Computed values

Measurements on Y2O3 (Ia-3) find a Debye temperature of 487.1 K (cubic, polycrystal, 298 K, from elastic constants, resonance). Calculations on cubic Y2O3 with r2SCAN0 yield a Debye temperature (Θ_D) of 504 K.
When AlAs (F-43m) is measured, the shear modulus is 44 GPa, the Young's modulus is 116 GPa, the Poisson's ratio is 0.26 (zincblende), the C11 is 119.9 GPa (zincblende) and the C12 is 57.2 GPa (zinc blende, 300 K). Calculations on AlAs with r2SCAN+rVV10 yield a rigidity modulus μ of the isotropic aggregate of 44.7 GPa, an E_iso of 112 GPa, an isotropic Poisson's ratio of 0.258, an elastic stiffness c11 of 118 GPa, an elastic stiffness c12 of 57.4 GPa and an elastic stiffness c13 of 57.4 GPa.
With optB88-vdW, we obtain for kagome CsTi3Bi5 a compression modulus of 29 GPa.
Experiment gives PrScO3 (Pnma) a band gap of 4.74 eV. With DD-r2SCANH, we obtain for PrScO3 in Pnma (on the r2SCAN structure) (remark: 4f levels left out) a calculated electronic band gap of 6.94 eV.
Measurements on ZnSc2S4 (Fd-3m) find a band gap of 2.1 eV (powder, 300 K, optical). With PBE0, we obtain for spinel ZnSc2S4 a calculated lowest direct bandgap of 2.26 eV.
Experiment gives CdSiP2 (I-42d) a bulk modulus of 97 GPa (chalcopyrite). With r2SCAN+rVV10, we obtain for CdSiP2 chalcopyrite a compression modulus of 86 GPa.
With HSEsol, we obtain for Sr3Cr2O8 in R-3m a calculated lowest direct bandgap of 2.28 eV.
Calculations on HgCdSBr in Cmmm with PBE0 yield a lattice parameter along the a axis of 9.739 Å, a lattice parameter b of 17.089 Å and a length of lattice vector c of 5.465 Å.